Calculated properties

[r²SCAN+D3(BJ)] YScGaN3 (P3m1): bulk modulus = 202 GPa
[PET-OMat-S (machine-learned potential)] TbAg2Ga (Fm-3m): bulk modulus = 75 GPa
[MACE-MPA-0 (machine-learned potential)] InGa5As5Sb (P3m1): bulk modulus = 53 GPa
[DFT-LDA] LaYSb2 (P4/mmm): bulk modulus = 65 GPa
[revPBE] AlRuO3 (Pm-3m) (remark: not the ground state): bulk modulus = 170 GPa
[GGA-PBE] CdHgS2 (R3m): bulk modulus = 52 GPa
[DFT-LDA] Cu2AlGaO4 (P-3m1): bulk modulus = 185 GPa
[SevenNet-l3i5 (machine-learned potential)] InAl2GaP3Sb (P1): bulk modulus = 62 GPa
[PW91] Sn5Si (P-3m1): bulk modulus = 40 GPa
[MACE-MPA-0 (machine-learned potential)] CuZnO2 (P3m1): bulk modulus = 127 GPa
[PET-MAD-S 1.6+D3(BJ) (machine-learned potential)] zinc-blende tin carbide: bulk modulus = 138 GPa
[PET-OMat-S (machine-learned potential)] rock-salt GaAs (Fm-3m): bulk modulus = 60 GPa; vs lab value: GaAs (F-43m): bulk modulus = 75.3 GPa (293 K)
[GGA-PBEsol] face-centered cubic nickel: bulk modulus = 230 GPa; vs lab value: bulk modulus = 177 GPa (polycrystal, 293 K, soft)
[RPBE] KTlCl2 (P-3m1), on the lattice of KTlBr2: bulk modulus = 8 GPa
[PET-MAD-S 1.6 (machine-learned potential)] Ga3AsSb2 (Imm2), lattice parameters set to In3AsSb2 values: bulk modulus = 23 GPa
[PET-OMat-S (machine-learned potential)] Al4SbAs2P (P-42m): bulk modulus = 64 GPa
[EAM (force field)] fcc titanium: bulk modulus = 99 GPa; vs lab value: Ti (P63/mmc): bulk modulus = 101.3 GPa (298 K, ultrasonic sound velocities)
[MACE-MPA-0+D3(BJ) (machine-learned potential)] Mn2SeTe (C222) (remark: doubtful): bulk modulus = 40 GPa
[PET-OMAD-S (machine-learned potential)] WP (I41md): bulk modulus = 247 GPa
[MACE-MPA-0 (machine-learned potential)] HfCrN2 (P-3m1): bulk modulus = 146 GPa
[SevenNet-l3i5 (machine-learned potential)] BaHfO2S (P4/mmm), under 3 GPa: bulk modulus = 118 GPa
[MACE-MPA-0+D3(BJ) (machine-learned potential)] Cs2Ag2SiGeO6 (C2): bulk modulus = 41 GPa
[SevenNet-0 (machine-learned potential)] CdFeSe2 (Cm) (remark: doubtful): bulk modulus = 37 GPa
[PET-OMat-S (machine-learned potential)] NiCoB2 (Pmn21): bulk modulus = 276 GPa